Computed values

Formula	Symmetry	Case	Functional	Remark	Result	measured
PbTiO4	Cmmm	+2.4% (001) biaxial strain	HSE06	-	computed smallest valence-to-conduction band gap at the same k-point 2.229 eV	-
cubic Ag3PO4	-	-	MACE-MPA-0 (machine-learned potential)	without LO-TO splitting	top zone-centre optical mode 905 cm^-1	-
B2Te5	I4/m	-	PBEsol	-	hole eff. mass (directional harmonic avg.) 0.293 mₑ	-
cotunnite-type BaBr2	-	at 2 GPa	SevenNet-0+D3(BJ) (machine-learned potential)	-	volume 31.8 Å3/atom	BaBr2 (Pnma) at ambient pressure: volume = 33.90 Å³/atom (diffraction)
KMgAs	P4/nmm	-3% (100) biaxial strain	PBE	-	strain energy 10.70 meV/atom; mean in-plane stress σ∥ (positive = tensile) -2.197 GPa	-
K2CaC2O6	R-3m	-0.5% biaxial strain in the (0001) plane	LDA	-	computed smallest valence-to-conduction band gap at the same k-point 4.298 eV	-
CoNiCuAl	I-4m2	-	PBEsol	-	net magnetic moment μ 0.22 μB/atom	-
cubic PbTiO3	Pm-3m	-	TASK	-	hole eff. mass (directional harmonic avg.) 0.503 mₑ	-
ordered Ge0.125Si0.875	Pm	-	WC	-	computed energy gap 0.25 eV	-
Ga3B3N5Sb	P3m1	-	r²SCAN	doubtful	electronic density of states near the Fermi level (within about 0.4 eV) 0.218 states/eV per atom	-
Sb4GaVO10	Cm	-	PBE	-	volume 15.4 Å3/atom	-
SbNbCSn	P3m1	at 0.5 GPa	optB86b-vdW	doubtful	electronic density of states near the Fermi level (within about 0.2 eV) 0.718 states/eV per atom	-
IrPt2NiAl4	Pmm2	-	PBEsol	-	volume 13.5 Å3/atom	-
Al6P5As	Cm	-	r²SCAN	-	mass per unit volume 2.598 g/cc; average nearest-neighbor distance 2.374 Å; cell length a 16.96 Å; b lattice parameter 3.894 Å; lattice constant c 7.787 Å; β (conventional cell) 103.3 °	-
MoVS2Se2	P-6m2	-	r2SCAN+rVV10	-	electronic density of states near the Fermi level (within about 0.2 eV) 0.273 states/eV per atom; near-EF spin polarization -46.06 %; largest single-site spin moment (m_max) 0.965 μ_B	-
H4SnN2F2	C2/m	shear strain of +1.5% between the [001] and [010] directions	r2SCAN+D3(BJ)	-	computed energy gap 3.81 eV	-
cubic perovskite SrSnO3	-	+2% uniaxial deformation along [111], cell otherwise fixed	PBE0@PBE	-	computed energy gap 3.07 eV	unstrained SrSnO3 (Pnma): band gap = 4.0 eV (approximate value)
Ni3Cu3Sn2	R-3m	-	PBE	-	volume 13.7 Å3/atom	-
ZnHgS2	R-3m	-	PBE	-	computed energy gap 0.00 eV	-
Pb2ZrNbO6	P4/mmm	-	LDA	-	enthalpy of formation -2.56 eV per atom	-
Cd3MgSe4	P-43m	-	PBEsol	without LO-TO splitting	top zone-centre optical mode 275 cm^-1	-
HfSSe	P63mc	-	PBE+D3(BJ)	-	computed energy gap 0.00 eV	-
CuPt-ordered InGaSb2	R3m	-	LDA	-	cell length a 4.408 Å; lattice constant c 21.65 Å; mass per unit volume 5.851 g/cc; average nearest-neighbor distance 2.661 Å	-
Hf2TiMoSi4	Pmm2	-	PBEsol	-	volume 15.7 Å3/atom	-
TiWN2	P4/mmm	-	WC	doubtful	mean Fermi velocity ⟨vF⟩ 6.479 10⁵ m/s	-
rock-salt ScN	Fm-3m	-2.25% biaxial strain in the (001) plane	HSE06	-	computed energy gap 0.80 eV	unstrained ScN (Fm-3m): band gap = 0.9 eV
Zr2Nb3C2N3	R3m	at 3 GPa	PBEsol	-	electronic density of states near the Fermi level (within about 0.2 eV) 0.329 states/eV per atom	-
rock-salt MgS	-	shear strain of +1.8% between the [001] and [110] directions	PBE	-	low-frequency dielectric constant 16.4	unstrained MgS (rock salt, Fm-3m): static permittivity = 11
Sr3Ni4Ga4	I-43m	-	PBE	-	volume 19.9 Å3/atom	-
ordered In0.5Ga0.5N	P3m1	-	GFN1-xTB (tight binding)	without LO-TO splitting	top zone-centre optical mode 465 cm^-1	-
CoNiGeSi	Pmm2	-	PBEsol	-	maximum first-shell bond length around nickel 2.379 Å	-
CuGaS2	R-3m	(0001)-plane biaxial strain: +3%, cell clamped out of plane	SevenNet-l3i5 (machine-learned potential)	-	strain energy 17.38 meV/atom; mean in-plane stress σ∥ (positive = tensile) 5.455 GPa	-